Computed values

Formula & Space group & System & observed & Functional & Calculated band gap [eV] \\
\hline
WTaMoRu5 & Cm, no. 8 & - & - & HISS & 0.00 \\
Ti6MoCo5 & Cmmm & (010) surface, 18.8 Å film & - & HSE06 hybrid DFT & 0.00 \\
Co2Pt3NiCuAu & P-1, no. 2 & - & - & HSE06 hybrid DFT & 0.00 \\
Hf4CN2 & P1 & - & - & HISS & 0.00 \\
BaMgBiF & P4/nmm, no. 129 & - & band gap = 0.9 eV (LaOAgS-type (1111) tetragonal, powder, diffuse reflectance) & HISS+SOC & 1.08 \\
Ba2SrCaS4 & Cmmm & - & - & HSE06 hybrid DFT & 3.22 \\
Ba5Ga2Bi5(110) & C2/m, no. 12 & thickness t = 4.5 Å & - & DFT-LDA & 0.00 \\
SrMg2As2 & P-3m1 & (10-11) surface, 10.1 Å film & - & HISS & 2.40 \\
MgHg3O2S2 & C2, no. 5 & - & - & HSE06 hybrid DFT & 0.65 \\
Cs4Ca2Cl4IBr3 & Amm2, no. 38 & - & - & HSE06 hybrid DFT & 5.46 \\
Sc2PdAg(110) & Fm-3m, no. 225 & thickness t = 9.4 Å & - & HSE06 hybrid DFT & 0.00 \\
Sc2CoAl4Ge2(100) & I4/mmm, no. 139 & thickness t = 4.0 Å & - & GGA-PBEsol & 0.00 \\